Computed values

r²SCAN gives SiGe5P8 (Pm) a lattice constant a of 9.845 Å, a lattice constant b of 3.749 Å, a lattice constant c of 9.892 Å, a density of 3.332 g/cm³, a mean distance to the nearest neighbour of 2.297 Å and a β of the conventional cell of 119.3 °. r²SCAN gives rhombohedral ordered Hf0.5Ti0.5C (R-3m) a lattice constant a of 3.181 Å, a lattice constant c of 15.52 Å, a density of 9.171 g/cm³ and a mean distance to the nearest neighbour of 2.230 Å. GGA-PBE gives Bi-I a lattice constant a of 4.582 Å, a lattice constant c of 12.16 Å, a density of 9.416 g/cm³ and a mean distance to the nearest neighbour of 3.108 Å. In the lab, Bi (R-3m) shows a = 4.546 Å (rhombohedral) and a density of 9.8 g/cm³ (A7, 293 K). GGA-PBEsol gives GaAl4P5 (Imm2) (at 1 GPa) a lattice constant a of 3.852 Å, a lattice constant b of 19.25 Å, a lattice constant c of 5.440 Å, a density of 2.737 g/cm³, a mean distance to the nearest neighbour of 2.356 Å and a shortest distance from Ga to its first shell of neighbours of 2.352 Å. GGA-PBEsol predicts that orthorhombic Ni3Sb has a lattice constant a of 4.224 Å, a lattice constant b of 5.255 Å, a lattice constant c of 4.477 Å, a density of 9.954 g/cm³ and a mean distance to the nearest neighbour of 2.551 Å. Measurements on Ni3Sb (Pmmn) find a = 4.301, b = 5.35, c = 4.526 Å (diffraction, on the paper's own axes). GGA-PBE predicts that trigonal ordered Cd0.5Hg0.5Se0.5Te0.5 (P3m1) has a lattice constant a of 4.548 Å, a lattice constant c of 7.451 Å, a density of 6.464 g/cm³ and a mean distance to the nearest neighbour of 2.754 Å. PBE+D3(BJ) gives hexagonal SbTaBi2I2 (P-6m2) a lattice constant a of 3.602 Å, a lattice constant c of 15.18 Å, a density of 9.485 g/cm³ and a mean distance to the nearest neighbour of 3.075 Å. PBE+D3(BJ) predicts that trigonal ordered W0.5Mo0.5SeTe (P3m1) has a lattice constant a of 3.387 Å, a lattice constant c of 13.26 Å, a density of 8.737 g/cm³, a mean distance to the nearest neighbour of 2.599 Å, a shortest distance from Te to its first shell of neighbours of 2.708 Å and a longest distance from Te to its first shell of neighbours of 2.715 Å. LDA gives MnTiO4 (Cmmm) a lattice constant a of 6.281 Å, a lattice constant b of 6.333 Å, a lattice constant c of 2.864 Å, a density of 4.863 g/cm³, a mean distance to the nearest neighbour of 1.876 Å and a shortest distance from O to its first shell of neighbours of 1.865 Å. GGA-PBE gives monoclinic Nb5Ti2 (C2/m) (-2% biaxial strain in the (001) plane) a lattice constant a of 18.62 Å, a lattice constant b of 4.540 Å, a lattice constant c of 2.921 Å, a density of 7.568 g/cm³, a mean distance to the nearest neighbour of 2.776 Å and a shortest distance from Nb to its first shell of neighbours of 2.743 Å. GGA-PBE gives trigonal Al2LuYO6 (P-3m1) (-0.8% biaxial strain in the (0001) plane) a lattice constant a of 3.403 Å, a lattice constant c of 11.58 Å, a density of 5.919 g/cm³, a mean distance to the nearest neighbour of 1.941 Å, a shortest distance from Lu to its first shell of neighbours of 2.215 Å and a longest distance from Lu to its first shell of neighbours of 2.215 Å. GGA-PBEsol gives cubic Ru3ZrC (Pm-3m) (at 6 GPa) a lattice constant a of 4.020 Å, a density of 10.39 g/cm³, a mean distance to the nearest neighbour of 2.176 Å, a shortest distance from Ru to its first shell of neighbours of 2.010 Å, a longest distance from Ru to its first shell of neighbours of 2.010 Å and a change in volume of -1.994 %. GGA-PBEsol predicts that monoclinic Sn3Pb3S5Se (Cm) (-1.5% biaxial strain in the (001) plane) has a lattice constant a of 13.57 Å, a lattice constant b of 4.081 Å, a lattice constant c of 11.75 Å, a density of 6.799 g/cm³, a mean distance to the nearest neighbour of 2.840 Å and a shortest distance from Sn to its first shell of neighbours of 2.764 Å. GGA-PBE predicts that HfTi3Si4 (Pm) (-1.5% biaxial strain in the (001) plane) has a lattice constant a of 5.003 Å, a lattice constant b of 3.625 Å, a lattice constant c of 6.735 Å, a density of 5.906 g/cm³, a mean distance to the nearest neighbour of 2.489 Å and a shortest distance from Si to its first shell of neighbours of 2.388 Å. GGA-PBEsol predicts that trigonal AlGa2In3AsN5 (P3m1) (at 8 GPa) has a lattice constant a of 3.379 Å, a lattice constant c of 34.38 Å, a density of 6.409 g/cm³, a mean distance to the nearest neighbour of 2.016 Å, a shortest distance from Al to its first shell of neighbours of 1.815 Å and a longest distance from Al to its first shell of neighbours of 2.010 Å. GGA-PBEsol gives rhombohedral Ru2BiAsO6 (R3) a lattice constant a of 5.620 Å, a lattice constant c of 12.65 Å, a density of 8.381 g/cm³, a mean distance to the nearest neighbour of 2.033 Å, a shortest distance from Bi to its first shell of neighbours of 2.351 Å and a longest distance from Bi to its first shell of neighbours of 2.450 Å. LDA predicts that tetragonal TaBiCa2O6 (I4/m) (at 4 GPa) has a lattice constant a of 5.638 Å, a lattice constant c of 8.299 Å, a density of 7.128 g/cm³, a mean distance to the nearest neighbour of 2.076 Å, a shortest distance from O to its first shell of neighbours of 1.941 Å and a longest distance from O to its first shell of neighbours of 1.963 Å. GGA-PBEsol predicts that rhombohedral Ta2AgLiO6 (R32) (+1.5% biaxial strain in the (0001) plane) has a lattice constant a of 5.429 Å, a lattice constant c of 13.60 Å, a density of 8.215 g/cm³, a mean distance to the nearest neighbour of 2.042 Å, a shortest distance from Ag to its first shell of neighbours of 2.317 Å and a longest distance from Ag to its first shell of neighbours of 2.317 Å. r²SCAN gives rhombohedral Ga4C (R-3m) a lattice constant a of 7.505 Å, a lattice constant c of 17.14 Å, a density of 5.200 g/cm³, a mean distance to the nearest neighbour of 2.048 Å, a shortest distance from Ga to its first shell of neighbours of 2.098 Å and a longest distance from Ga to its first shell of neighbours of 2.652 Å. PBE+D3(BJ) gives rhombohedral Cd2PI (R3m) (-0.5% biaxial strain in the (0001) plane) a lattice constant a of 4.348 Å, a lattice constant c of 22.65 Å, a density of 5.141 g/cm³, a mean distance to the nearest neighbour of 2.600 Å, a shortest distance from Cd to its first shell of neighbours of 2.452 Å and a longest distance from Cd to its first shell of neighbours of 2.514 Å. GGA-PBEsol gives a nanosheet of GaS a lattice constant a of 3.595 Å and a height between the outermost atoms of 4.639 Å. GGA-PBEsol gives GeSiO4 (Cmmm) a lattice constant a of 6.064 Å, a lattice constant b of 6.130 Å, a lattice constant c of 2.782 Å, a density of 5.290 g/cm³, a mean distance to the nearest neighbour of 1.808 Å and a shortest distance from O to its first shell of neighbours of 1.797 Å. r²SCAN gives triclinic Ga5In2As7 (P1) a lattice constant a of 4.094 Å, a lattice constant b of 9.164 Å, a lattice constant c of 10.03 Å, a density of 5.385 g/cm³, a mean distance to the nearest neighbour of 2.476 Å and a shortest distance from As to its first shell of neighbours of 2.440 Å. GGA-PBEsol predicts that rhombohedral ordered CdS0.5Se0.5 (R3m) (+1% biaxial strain in the (0001) plane) has a lattice constant a of 4.254 Å, a lattice constant c of 20.49 Å, a density of 5.209 g/cm³, a mean distance to the nearest neighbour of 2.561 Å, a shortest distance from S to its first shell of neighbours of 2.529 Å and a longest distance from S to its first shell of neighbours of 2.565 Å.